First-principles data

[MVS] CuAu-I-type MnPt, +0.8% uniaxial strain along [001] (remark: doubtful: the run may have ended in a false, metastable or unconverged electronic or spin state): density of states within about 0.4 eV of the Fermi level = 0.338 states/eV per atom, largest spin moment on one atom = 4.111 μB; vs experiment: unstrained MnPt (tetragonal, P4/mmm): ordered moment = 4.3 μB (for Mn, 290 K)
[HSE06] NbScSi in P4/nmm, no. 129: volume = 18.5 Å³ per atom
[HSE06] Al4SbP3 in P21, on the lattice of Al4SbAs3: lowest optical phonon at the zone centre (negative if imaginary) = 86.16 cm⁻¹
[r²SCAN] LiNa₂S₄Ta in P4̄2m, no. 111, +2% uniaxial strain along [100]: lowest optical phonon at the zone centre (negative if imaginary) = 46.34 cm⁻¹
[r²SCAN] ordered In₀.₆Ga₀.₄P₀.₈Sb₀.₂ in R3m, no. 160, +1.6% biaxial strain in the (0001) plane, other dimensions held: energy relative to the unstrained cell = 5.981 meV/atom, mean in-plane stress, positive in tension = 2.290 GPa
[GGA-PBEsol] Y3Zn2CdIn6 in C2/m, +1% uniaxial strain along [010]: density of states within about 0.4 eV of the Fermi level = 0.361 states/eV per atom, energy relative to the unstrained cell = 0.730 meV/atom, uniaxial stress, positive in tension = 1.043 GPa
[rSCAN] RhSeY in F4̄3m, no. 216: volume = 20.8 Å³ per atom
[GGA-PBEsol] ordered Mg₀.₂₅Cd₀.₂₅Hg₀.₂₅Zn₀.₂₅O in Cm, no. 8: formation energy = -1.32 eV per atom
[GGA-PBEsol] AsLiRuZr in F4̄3m, no. 216: electron effective mass = 0.37 electron masses
[r²SCAN] RuSn₂ in I4/mcm, no. 140: volume = 19.6 Å³ per atom; vs experiment: volume = 19.37 Å³/atom (diffraction)
[r²SCAN] ordered Mg₀.₂₅Cd₀.₇₅S₀.₂₅Se₀.₇₅ in R3m, no. 160, +2% biaxial strain in the (0001) plane, other dimensions held: lowest optical phonon at the zone centre (negative if imaginary) = 31.39 cm⁻¹
[HSEsol] Mn7Pd in Im-3m: bulk modulus = 85 GPa